Simulation summary

[r2SCAN+U+rVV10] 2H-BaMnO3 [P63/mmc]: V/N = 13 A^3/atom; vs experiment: volume = 13.54 Å³/atom (diffraction)
[DFT (r2SCAN)] Ca₂FePt₃ [P6₃/mmc, no. 194]: V/N = 18 A^3/atom
[DFT (r2SCAN)] Ti2O [P-3m1]: V/N = 12 A^3/atom
[DFT (PBE)] BaF₂ [P31m, no. 157]: V/N = 19 A^3/atom; vs experiment: BaF2 (Fm-3m): volume = 19.86 Å³/atom (diffraction)
[r2SCAN+rVV10] Cd₆Cl₃Rh [R3̄c, no. 167]: V/N = 25 A^3/atom
[DFT (r2SCAN)] F₆HgNi [R3̄, no. 148]: V/N = 13 A^3/atom
[r2SCAN+U] AsBa₃F₅Mn [P4/nmm, no. 129]: V/N = 21 A^3/atom
[r2SCAN+rVV10] AuSc2F8 [C2/m]: V/N = 17 A^3/atom
[DFT (r2SCAN)] F₆FeZr [Fm3̄m, no. 225]: V/N = 17 A^3/atom
[r2SCAN+U] MnO₄U [Imma, no. 74]: V/N = 13 A^3/atom; vs experiment: volume = 13.06 Å³/atom (diffraction)
[DFT (r2SCAN)] Au₄Cd₃Tb [Im3̄m, no. 229]: V/N = 20 A^3/atom
[r2SCAN+U] Mg₅Mn₂O₈ [Immm, no. 71]: V/N = 10 A^3/atom
[DFT (r2SCAN)] Cu₂TiZn₃ [P3̄m1, no. 164]: V/N = 14 A^3/atom
[DFT (r2SCAN)] BaKNb₂O₆ [Fm3̄m, no. 225]: V/N = 13 A^3/atom
[DFT (r2SCAN)] Mn₄NaO₈ [C2/m, no. 12]: V/N = 12 A^3/atom
[DFT (r2SCAN)] Cs2CuRhI6 [Fm-3m]: V/N = 36 A^3/atom
[DFT (r2SCAN)] RbFeO2 [Ama2]: V/N = 19 A^3/atom; vs experiment: RbFeO2 (Pbca): volume = 16.86 Å³/atom (298 K, diffraction)
[r2SCAN+rVV10] AuBiSe₂ [R3̄m, no. 166]: V/N = 32 A^3/atom
[DFT (r2SCAN)] BSiTa [Cmcm, no. 63]: V/N = 12 A^3/atom
[r2SCAN+rVV10] As₂CsTa [C2/c, no. 15]: V/N = 36 A^3/atom
[DFT (r2SCAN)] MoNa₂O₄ [I4̄2d, no. 122]: V/N = 17 A^3/atom; vs experiment: MoNa2O4 (Fd-3m): volume = 13.50 Å³/atom (298 K, diffraction)
[DFT (PBE)] AuSnF8 [P-1], no spin: V/N = 18 A^3/atom
[DFT (PBE)] KYS2 [R-3m]: V/N = 26 A^3/atom; vs experiment: volume = 25.54 Å³/atom (293 K, diffraction)
[DFT (PBE)] K₂MnS₄Ti [C2, no. 5]: V/N = 28 A^3/atom